{"compound": "stannite ZnCu2SiTe4", "system": "temperature: 300", "method": "Boltzmann equation in the hybrid HSE06", "mean lattice thermal conductivity at 300 K by the Boltzmann equation in HSE06 [W/(m K)]": 7.20, "lattice thermal conductivity in its worst direction at 300 K by the Boltzmann equation in HSE06 [W/(m K)]": 6.10, "ratio of the best direction's lattice thermal conductivity to the worst's at 300 K by the Boltzmann equation in HSE06": 1.27, "mean width of the phonons, as a share of their frequency, at 300 K by the Boltzmann equation in HSE06 [%]": 1.09}
{"compound": "La4P2Br3", "space_group": "P-3m1", "method": "r2SCAN with the coupling to phonons", "Sommerfeld coefficient γ in r2SCAN, with any correction for spin-orbit coupling [mJ/(mol K²)]": 14.23}
{"compound": "Er2O2Te", "space_group": "C2/c", "method": "TASK", "remark": "4f levels left out", "calculated excess of the least direct gap over the band gap in TASK [eV]": 0.67}
{"compound": "GeSbS", "space_group": "P-1", "method": "TASK", "calculated excess of the least direct gap over the band gap in TASK [eV]": 1.01}
{"compound": "BaAs2", "space_group": "Pc", "method": "r2SCAN+rVV10", "density [g/cm³]": 5.40, "energy above competing phases [meV/atom]": -3, "cohesive energy [eV/atom]": 3.77}
{"compound": "Sn2Ca6NF", "space_group": "Fm-3m", "method": "AMSET without the carriers' screening of phonons (r2SCAN's bands fitted to HSE06's, with spin-orbit coupling)", "share of polar phonons in the pure crystal's scattering of electrons at 600 K [%]": 98, "ratio of the best axis's peak power factor with electrons at 600 K by AMSET to the worst axis's at that doping": 1.0, "peak power factor with electrons at 600 K by AMSET along the best axis [μW/(cm K²)]": 14.5, "conductivity with 10¹⁹ electrons per cm³ at 600 K by AMSET [S/cm]": 168, "mobility with 10¹⁹ electrons per cm³ at 600 K by AMSET [cm²/(V s)]": 105}
{"compound": "ScZr4N", "space_group": "C2/c", "method": "r²SCAN", "calculated band gap [eV]": 0.00}
{"compound": "Cu3LuS3", "space_group": "R-3", "method": "r²SCAN", "density [g/cm³]": 6.46, "energy above competing phases [meV/atom]": 8, "cohesive energy [eV/atom]": 4.53, "experiment": "Cu3LuS3 (trigonal, P-3): density 6.4 g/cm³ (X-ray density)"}
{"compound": "In2Ca3O6", "space_group": "Pmc2_1", "method": "r2SCANh", "net magnetic moment [μB per atom]": 0.00}
{"compound": "BiLuS3", "space_group": "R3c", "method": "HSE06", "calculated least direct gap [eV]": 2.69, "calculated band gap with spin-orbit coupling [eV]": 1.64, "density [g/cm³]": 6.19, "energy above competing phases [meV/atom]": 27}
{"compound": "MnMg3Te4", "space_group": "P-4m2", "method": "r²SCAN", "largest atomic moment [μB]": 4.39, "magnetisation [T]": 0.00, "lead of parallel spins over the best other order [meV per magnetic atom]": -49}
{"compound": "Ba8Ti3Nb4O24", "space_group": "P-3m1", "method": "r2SCANh", "volume [Å³ per atom]": 13.6}
{"compound": "InS", "space_group": "P6_3/mmc", "method": "AMSET without the carriers' screening of phonons (r2SCAN's bands fitted to HSE06's, with spin-orbit coupling)", "share of polar phonons in the pure crystal's scattering of holes at 600 K [%]": 92, "ratio of the best axis's peak power factor with holes at 600 K by AMSET to the worst axis's at that doping": 4.8, "peak power factor with holes at 600 K by AMSET along the best axis [μW/(cm K²)]": 14.6, "conductivity with 10¹⁹ holes per cm³ at 600 K by AMSET [S/cm]": 30, "mobility with 10¹⁹ holes per cm³ at 600 K by AMSET [cm²/(V s)]": 19}
{"compound": "Zr3InC2", "space_group": "P63/mmc", "method": "r²SCAN", "width of the hyperbolic range of photon energy [eV]": 0.00, "chroma C*": 4, "lightness L*": 75.2, "redness a*": -1, "yellowness b*": 4, "least plasma energy over polarisations [eV]": 1.87}
{"compound": "palmierite-type V2Ba3O8", "method": "r2SCANh", "volume [Å³ per atom]": 15.8, "experiment": "volume 15.88 Å³/atom (diffraction)"}
{"compound": "Zr4CN3", "space_group": "R-3m", "method": "isotropic Eliashberg theory in r2SCAN", "superconducting temperature by isotropic Eliashberg theory [K]": 7.8}